| formula | symmetry | case | method | remark | result | measured |
|---|---|---|---|---|---|---|
| cubic lithium iodide | - | at 4 GPa | r2SCAN meta-GGA | - | V/N 23.9 A^3/atom | LiI (Fm-3m) at ambient pressure: volume 27.00 Å³/atom (diffraction) |
| Ge2V2O5 | P-3m1 | - | vdW-DF | - | DOS within ~0.2 eV of E_F 0.603 states/eV per atom; spin polarization around the Fermi energy 70.95 %; maximum site-projected spin moment 1.165 μ_B | - |
| NiTe2 | P63/mmc | - | DFT (PBE) | doubtful: it includes the strain energy of another functional's geometry | ΔE_f -0.10 eV/atom | NiTe2 (P-3m1): formation enthalpy -21 kcal/mol (298 K) |
| Ti4Ir7Co | C2/m | on the lattice of Sc4Ir7Co | DFT (PBEsol) | - | mean distance to the closest neighbouring atom 2.631 Å; ⟨d_NN⟩ (Ti site, 16-fold coordination) 3.044 Å | - |
| SrCaTiO4 | I4mm | -3% biaxial strain in the (001) plane, other dimensions held | DFT (PBE) | - | computed VBM–CBM gap 2.13 eV | - |
| arsenic triselenide | - | ultrathin sheet | DFT (PBEsol) | without LO-TO splitting | highest phonon wavenumber at q = 0 (without LO–TO splitting) 290 1/cm | - |
| cubic SbK3 | Fm-3m | - | HSE06@PBE | - | computed VBM–CBM gap 1.35 eV | band gap 1.4 eV (cubic, p-type photocathode) |
| indium phosphide | - | - | r2SCAN meta-GGA | - | V/N 25.7 A^3/atom | volume 25.41 Å³/atom (diffraction) |
| Sn3MgO4 | P4mm | - | HSE06@PBE | - | computed direct band gap 1.756 eV | - |
| In2Ga3Al3N8 | Pm | +1% biaxial strain in the (100) plane | DFT-LDA | - | harmonic mean of the directional hole effective masses 0.529 m0 | - |
| Cr3Nb2WN6 | Cmmm | on the lattice of Ti3Nb2WN6 | DFT (PBE) | - | DOS within ~0.4 eV of E_F 0.524 states/eV per atom; spin polarization around the Fermi energy 3.11 %; maximum site-projected spin moment 2.513 μ_B | - |
| C15 HfNi2 | Fd-3m | - | vdW-DF-cx | - | lowest ω_opt(Γ) (< 0 if imaginary) 75.56 1/cm | - |
| TiAl3O6 | R3 | +2.25% biaxial strain in the (0001) plane, other dimensions held | DFT-LDA | - | computed VBM–CBM gap 0.00 eV | - |
| BST50 | Fm-3m | +1.5% biaxial strain in the (111) plane | DFT (PBEsol) | - | energy difference ΔE with respect to the unstrained lattice 5.999 meV atom⁻¹; mean in-plane stress σ_∥ (positive = tensile) 5.476 GPa | - |
| ErCo2Zn2 | P4/nmm | - | DFT (PBE) | - | V/N 15.8 A^3/atom | - |
| In2SeS | - | ultrathin sheet, +1.2% biaxial strain in its plane | HSE06@PBE | - | computed VBM–CBM gap 2.33 eV | - |